According to HSE06, GaInS2 [R-3m] has a computed band gap of 0.17 eV.
At the HSE06 level, Zn2SnGeN4 [Pmn21] (+0.75% biaxial strain in the (010) plane) shows a computed band gap of 1.95 eV.
At the GW (G0W0 from PBE) level, MgCd2Cl6 [C2/m] (fixed MgZn2Cl6 cell) shows a computed band gap of 5.88 eV.
According to HSE03, Rb3TaSe4 [I-43m] has a computed band gap of 2.77 eV.
At the WC level, Hf2AuAs4 [P-4m2] shows a computed band gap of 0.00 eV.
According to HISS, La3Cu2Sn4 [C2/m] has a computed band gap of 0.00 eV.
In experiments on Ba3Y4O9 (R3), the band gap is 5.59 eV (powder, diffuse reflectance). According to HSE06, Ba3Y4O9 [R3] has a computed band gap of 4.94 eV.
Measurements on WSi2 (hexagonal, P6222) find a band gap of 0.4 eV (film, resistivity vs temperature). At the HSE06 level, hexagonal tungsten silicide (uniaxial strain ∥ [1-100]: -1.6%) shows a computed band gap of 0.45 eV.
According to HSE06, Ge3PO4F3 [P1] has a computed band gap of 5.42 eV.
At the HSE12 level, HfAgZn2 [Fm-3m] shows a computed band gap of 0.00 eV.
When unstrained NbS2 (2H, P63/mmc) is measured, the band gap is 0 eV (a metal, no gap). According to SCAN+rVV10, NbS2 (niobium(IV) sulfide) [R-3m] (biaxial ε_∥ = -1.2%, (0001) plane) has a computed band gap of 0.00 eV.
At the rVV10 level, C4H5N3Se [P-1] shows a computed band gap of 3.17 eV.